First-principles data

formula, symmetry, functional, remark, Pugh's ductility index (B/G), longitudinal sound velocity [km s⁻¹], shear wave velocity [km s⁻¹], average sound velocity [km s⁻¹], characteristic Debye temperature Θ [K], minimal lattice thermal conductivity (k_min) [W/(m K)], expt.
ScTiSbO6, P-31c, r2SCAN, -, 1.99, 7.73, 4.24, 4.73, 625, 1.8, -
chalcopyrite AgGaS2, -, r2SCAN, -, 3.38, 4.52, 2.08, 2.35, 251, 0.62, Debye temperature 255 K (T → 0 K)
Ba3Lu2O6, I4/mmm, r2SCAN, -, 2.28, 4.61, 2.43, 2.71, 308, 0.77, -
C7H5AlCl2O2, P-1, r²SCAN+rVV10, -, 3.16, 3.07, 1.45, 1.63, 207, 0.60, -
NiHf8Te6, Pmmn, r2SCAN, "metallic, and in good metals electrons carry most of the heat", 1.64, 3.45, 2.00, 2.22, 226, 0.49, -
PbC10N2H8Br2, C2/m, r²SCAN+rVV10, -, 2.49, 3.16, 1.62, 1.81, 227, 0.63, -
C14H12O5S, P-1, r²SCAN+rVV10, -, 2.80, 3.27, 1.61, 1.81, 251, 0.79, -
ZnGaCrO4, Imma, r²SCAN+U, -, 2.35, 7.33, 3.82, 4.27, 584, 1.8, -
HfZrCo4, F-43m, r2SCAN, "metallic, and in good metals electrons carry most of the heat", 2.10, 5.31, 2.86, 3.20, 397, 1.1, -
ZrIr2, Fd-3m, r2SCAN, "metallic, and in good metals electrons carry most of the heat", 2.01, 5.31, 2.91, 3.24, 377, 0.94, -
SnTe, Pnma, r²SCAN+rVV10, -, 1.63, 2.70, 1.57, 1.74, 163, 0.32, "SnTe (Fm-3m): longitudinal speed of sound 3250 m/s (ultrasonic pulse echo), transverse speed of sound 1750 m/s (ultrasonic pulse echo), mean speed of sound 2.066 km/s (polycrystal, 295 K, ultrasonic pulse-echo); SnTe (rock salt, Fm-3m): Debye temperature 150 K (300 K)"
Ca5Ga2N4, Cmce, r2SCAN, "metallic, and in good metals electrons carry most of the heat", 1.45, 6.47, 3.88, 4.29, 492, 1.2, -